Calculated properties

Formula, Space group, Case, Functional, Remark, Calculated E_gap [eV], experimental value
Ga2AlPSb2, P3m1, uniaxial [1-100] strain of -0.75%, r²SCAN+SOC, -, 0.00, -
AlNH2, P3m1, cell parameters taken from GaNH2, HSE06+D3(BJ), -, 5.62, -
La2MnO4, I4/mmm, -, DFT-LDA, not the ground state, 0.00, -
NaAuCdSiS2Se2, P1, cell parameters taken from NaAgCdSiS2Se2, AM05, -, 1.18, -
Zn5S2Se3, Imm2, "+2.4% [010] uniaxial strain, lateral dimensions fixed", hybrid DFT (HSE06), -, 2.52, "ZnS0.4Se0.6 (alloy, F-43m): band gap = 2.83 eV (film, optical transmittance)"
MnIn2S2Se2, P1, cell parameters taken from MnGa2S2Se2, hybrid DFT (HSE06), -, 2.02, -
In4Br3Cl, Cm, -, hybrid DFT (HSE06), -, 1.84, -
gallium monophosphide, Fm-3m, cell parameters taken from InP, HSE12s, -, 0.00, GaP (F-43m): band gap = 2.24 eV (p-type)
KAs4O6I, P6/mmm, -, r²SCAN0, -, 4.64, -
PtAuAg2, R3m, -, AM05, -, 0.00, -
Hf2ZrIn3, Cmmm, -, HISS, -, 0.00, -
NbNi2Cu, P4/mmm, cell parameters taken from NbIr2Cu, hybrid DFT (HSE06), -, 0.00, -